How well do first-principles methods describe Zr2Co4P3 (P-62m)?

Volume. Calculations give 12.68 Å³/atom with DFT (r2SCAN). Experiment gives 12.90 Å³/atom (diffraction).